First-principles data

| formula | space group | system | method | result | experiment |
|---|---|---|---|---|---|
| Ni2P2O7 | P-31m | - | r2SCAN+U | volume 11.7 Å³ per atom | Ni2P2O7 (P21/c): volume 10.42 Å³/atom (diffraction) |
| LiRu2CuAs2 | P4mm | no spin | r2SCAN+rVV10 | density 7.67 g/cm³; cohesive energy 4.56 eV/atom; states at Fermi level 0.296 per eV per atom | - |